Simulation summary

According to PET-OMat-S (machine-learned potential), rhombohedral La2Rh3Ge (R-3m) (-1.5% isotropic strain within the (0001) plane) has a lowest zone-center optical phonon frequency (negative if imaginary) of 74.41 1/cm.
According to SCAN, tetragonal Ga7P2As2Sb3 (I-4m2) (lattice fixed to that of In7P2As2Sb3) has a computed electronic band gap of 0.00 eV.
At the HSE level, monoclinic Ac2YTl3Te6 (C2/m) (+1% isotropic strain within the (010) plane) shows a longest Te–X distance (X = first-shell neighbor) of 3.689 Å and an out-of-plane strain ε⊥ for the (010) orientation of -0.642 %.
At the GGA-PBEsol level, trigonal Zn3STe2 (P3m1) shows an electron band mass of 0.11 m0.
At the HSE level, hexagonal PtGeSi (P-62m) (remark: doubtful: this method may have relaxed the cell to another structure than the given one) shows a cell volume per atom of 16.8 Å³ per atom.
According to GAM, Hg4ZnSe2Te3 (R3m) (remark: without LO-TO splitting) has a highest Γ-point phonon frequency of 157 1/cm.
According to GGA-PBEsol, Sc2YN3 (Pmmn) (remark: without LO-TO splitting) has a highest Γ-point phonon frequency of 616 1/cm.
According to r²SCAN, orthorhombic Zr2TiNb6 (Fmmm) (at a pressure of 6 GPa) has a cell volume per atom of 18.2 Å³ per atom.
According to r²SCAN, monoclinic ordered Mg0.5Zn0.5O (C2/m) (at a pressure of 2.5 GPa) has a computed electronic band gap of 3.01 eV. When Mg0.5Zn0.5O (alloy, P63mc) is measured, the band gap is 4.5 eV (film).
At the PBEsol+D3(BJ) level, BaRaCaWO6 (F-43m) shows a Poisson's ratio (Voigt–Reuss–Hill average) of 0.266, a longitudinal sound velocity vl (polycrystalline) of 5.395 km/s, a vt (polycrystal) of 3.046 km/s and a θD from the mean sound velocity of 413.6 K.
According to HSE03+SOC, orthorhombic ordered Sr0.5Ca0.5ZrO3 (Imm2) has a computed direct band gap of 5.108 eV, a modulus of rigidity (Hill average) of 85.91 GPa, a VRH Young's modulus of 219.4 GPa, a Poisson's ratio (Voigt–Reuss–Hill average) of 0.277, a longitudinal sound velocity vl (polycrystalline) of 7.447 km/s and a vt (polycrystal) of 4.137 km/s.
At the r²SCAN level, CsLiCl2 (P4/nmm) shows a formation energy per atom of -2.17 eV per atom.
At the PBEsol+D3(BJ) level, rhombohedral CsBiS2 (R3m) shows a direction-averaged hole mass mh (harmonic mean) of 1.235 m0.
At the GGA-PBEsol level, tetragonal Sr2Y (I4/mmm) (lattice fixed to that of Sr2Ca) (remark: doubtful) shows a mean density of states in a window of roughly ±0.2 eV centred on EF of 2.185 states/eV per atom, a Drude plasma energy ħω_p averaged over directions of 2.113 eV, an ωp (basal plane) of 2.311 eV and a ħω_p,c of 1.648 eV.
According to r²SCAN, CsYIn2I6 (R3) (remark: doubtful) has an electron band mass of 2.36 m0.
According to B1WC, orthorhombic In3Ga3As2P4 (Pmm2) has a computed direct band gap of 1.381 eV.
At the MACE-MPA-0 (machine-learned potential) level, monoclinic ordered K1.5Rb0.5InSb (Pm) shows a formation energy per atom of -0.32 eV per atom.
At the PET-OMat-S (machine-learned potential) level, trigonal Pb2MgS3 (P-3m1) shows a lowest zone-center optical phonon frequency (negative if imaginary) of 51.67 1/cm, a mean κ_lat (T = 300 K) of 1.296 W/m-K, a lattice contribution to the thermal conductivity normal to the c axis at 300 K of 1.208 W/m-K, a c-axis phonon thermal conductivity κph at T = 300 K of 1.472 W/m-K and a κl,avg (300 K, no isotope scattering) of 1.298 W/m-K.
According to HSE, orthorhombic Ge5Si2C (Cmm2) (at a pressure of 16 GPa) has a cell volume per atom of 16.6 Å³ per atom.
According to vdW-DF-C09, W2MoS6 (Cm) (+2.4% biaxial strain in the (001) plane) has a computed direct band gap of 1.384 eV.
At the rSCAN level, trigonal Rb2LiIrBr6 (P-3m1) (remark: doubtful: it includes the strain energy of another functional's geometry) shows a formation energy per atom of -1.43 eV per atom.
At the PET-OMAD-S (machine-learned potential) level, orthorhombic RuGa2 (Fddd) (-2% isotropic strain within the (100) plane) shows a strain energy per atom of 12.91 meV atom⁻¹ and a mean biaxial stress (tension positive) of -7.733 GPa.
According to HSE, rhombohedral VS2 (vanadium disulfide) (R-3m) (lattice fixed to that of NbS2) has a net spin moment of 0.33 μ_B/atom.
At the LDA level, RhSi2 (Fm-3m) shows a cell volume per atom of 14.7 Å³ per atom.